First-principles data

## ScAlPAs [R3m]
hybrid DFT (HSE06) results
atomic volume: 24.5 Å³ per atom

## Ti2Ag2Cu2InAl [P-4m2]
BEEF-vdW results
atomic volume: 16.4 Å³ per atom

## Ta4TiVN6 [P-6]
DFT (r2SCAN) results
atomic volume: 10.8 Å³ per atom

## ordered RbSbS0.5TeSe0.5 [P1]
PET-OMAD-S (machine-learned potential) results
atomic volume: 37.2 Å³ per atom

## ZrMo5Ge2 [P-4m2]
MS-B86bl results
atomic volume: 15.7 Å³ per atom

## ordered KNa0.5Li0.5Se [P-4m2]
optB88-vdW results
atomic volume: 26.6 Å³ per atom

## ordered BaSr0.5Ca3.5Zn [I4mm]
hybrid DFT (HSE06) results
atomic volume: 41.8 Å³ per atom

## IrSn2 [I4/mcm]
r²SCAN+rVV10 results
atomic volume: 19.6 Å³ per atom
experiment: IrSn2 (Fm-3m): volume = 21.22 Å³/atom (diffraction)

## Li2HgCl4 [I-42m], at 0.5 GPa
r²SCAN+rVV10 results
atomic volume: 23.0 Å³ per atom

## Cs3Br2Cl [Cmcm]
DFT (PBEsol) results
atomic volume: 44.5 Å³ per atom

## ZrCuNi3Ga [R3m]
PET-OMat-S (machine-learned potential) results
atomic volume: 13.3 Å³ per atom

## Ba2ZnCuP2 [P-6m2]
PET-OMat-S (machine-learned potential) results
atomic volume: 24.5 Å³ per atom